Task: estimate the DSH result for BeZn3Te4 (I-42m, no. 121) ((001)-plane biaxial strain: +2%, cell clamped out of plane).
Answer: computed smallest direct gap 2.845 eV

Q: What does r2SCAN+D3(BJ) give for YGeTe3 (P-31m, no. 162)?
A: The lowest optical phonon at the zone centre (negative if imaginary) is 36.83 cm⁻¹.

Task: estimate the SevenNet-l3i5 (machine-learned potential) result for ZrWCoSi2 (I-4m2) (-3% biaxial strain in the (110) plane).
Answer: energy relative to the unstrained cell 25.60 meV/atom and mean in-plane stress, positive in tension -8.876 GPa

Q: What does DFT (LDA) give for BeCdSi2P4 (I-4, no. 82)?
A: The hole mass (harmonic mean over directions) is 0.301 m_e.

Task: estimate the MS-B86bl result for Sr4NiPtZn2N2 (I4/mmm).
Answer: formation energy -0.28 eV/atom

Q: What does PET-MAD-S 1.6 (machine-learned potential) give for Rb2AuF (Cmcm, no. 63) (remark: without LO-TO splitting)?
A: The highest zone-center phonon is 242 cm-1.

Q: What does PET-OMat-S (machine-learned potential) give for TaVC (Cm, no. 8) (remark: without LO-TO splitting)?
A: The highest zone-center phonon is 746 cm-1.

Task: estimate the DFT (r2SCAN) result for NiBiSe (Pmn21, no. 31).
Answer: formation energy -0.25 eV/atom

Task: estimate the r2SCAN+D3(BJ) result for Ga2S5 (C2/m, no. 12) (remark: doubtful).
Answer: hole mass (harmonic mean over directions) 0.906 m_e

Q: What does SCAN+rVV10 give for Cu2AlGaSe2Te2 (C2, no. 5)?
A: The volume is 24.1 Å³/atom.

Q: What does AM05 give for chalcopyrite AgInTe2?
A: The lowest optical phonon at the zone centre (negative if imaginary) is 31.57 cm⁻¹.

Task: estimate the SCAN+rVV10 result for Sc2Ir3Ga (R-3m).
Answer: density of states within about 0.2 eV of the Fermi level 0.641 states/eV per atom

Q: What does MS-PBEl give for Sn2GePb5 (Cmm2, no. 35) (under biaxial strain of +1% in the (001) plane)?
A: The density of states within about 0.2 eV of the Fermi level is 0.224 states/eV per atom.

Task: estimate the rVV10 result for BiSeBr (P21/m, no. 11) (+3.38% shear, axes [010] and [100]) (remark: without LO-TO splitting).
Answer: highest zone-center phonon 171 cm-1
Experiment gives BiSeBr (Pnma) a highest zone-centre phonon of 180 cm⁻¹ (film, Raman).

Q: What does hybrid DFT (HSE06) give for SnPbSi2O8 (C2/m, no. 12)?
A: The computed band gap is 2.76 eV.

Task: estimate the DFT-PBEsol result for Cd4Hg2Se2TeS3 (C2, no. 5) (pressurized to 6 GPa) (remark: without LO-TO splitting).
Answer: highest zone-center phonon 317 cm-1

Q: What does hybrid DFT (HSE06) give for TiGaB (P-6m2)?
A: The lowest optical phonon at the zone centre (negative if imaginary) is -63.06 cm⁻¹.

Q: What does DFT-PBEsol give for BaMn2SbAs (I4mm, no. 107) (remark: not the ground state)?
A: The density of states within about 0.2 eV of the Fermi level is 0.689 states/eV per atom, the spin polarisation near the Fermi level is -16.97 % and the largest spin moment on one atom is 2.125 μB.

Q: What does DFT (LDA) give for Sr2CuAl (R3m, no. 160) (remark: doubtful: it includes the strain energy of another functional's geometry)?
A: The formation energy is -0.10 eV/atom.

Task: estimate the TPSS result for CrB-type CaSi ([100] axis strained uniaxially by -3%).
Answer: density of states within about 0.2 eV of the Fermi level 0.468 states/eV per atom, mean Fermi velocity 4.041 10⁵ m/s, energy relative to the unstrained cell 5.927 meV/atom and uniaxial stress, positive in tension -2.551 GPa

Task: estimate the SOGGA result for CdHgZn2Se4 (P-42m, no. 111).
Answer: lowest optical phonon at the zone centre (negative if imaginary) 28.68 cm⁻¹

Task: estimate the hybrid DFT (HSE06) result for Hf3Ru (Immm).
Answer: volume 19.6 Å³/atom

Q: What does hybrid DFT (HSE06) give for IrNi2InC (P4/mmm)?
A: The volume is 12.3 Å³/atom.

Task: estimate the mTASK result for Rb2HfCl2Br4 (C2/m, no. 12) (remark: doubtful).
Answer: electron effective mass 2.10 m_e